DFT results

Task: estimate the hybrid DFT (HSE06) result for Mg2SeTe (No. 160) ((0001) in-plane biaxial strain of -3.6%).
Answer: average volume per atom 28.4 Å³/atom

Task: estimate the HSE12 result for ScLaSi2 (Amm2).
Answer: average volume per atom 22.1 Å³/atom

Task: estimate the MACE-MPA-0 (machine-learned potential) result for TaO (No. 166).
Answer: average volume per atom 11.5 Å³/atom
When TaO (Fm-3m) is measured, the volume is 10.50 Å³/atom (diffraction).

Q: What does DFT (r2SCAN) give for AlScCu2O4 (No. 166) (superlattice with a 2 + 2 repeat)?
A: The average volume per atom is 11.4 Å³/atom.